Computed values

half-Heusler YNiSb; r2SCAN+rVV10; atomic volume 21 Å3/atom [measured: volume 20.96 Å³/atom (diffraction)]
VCr5Si2 (#115); r2SCAN; atomic volume 11 Å3/atom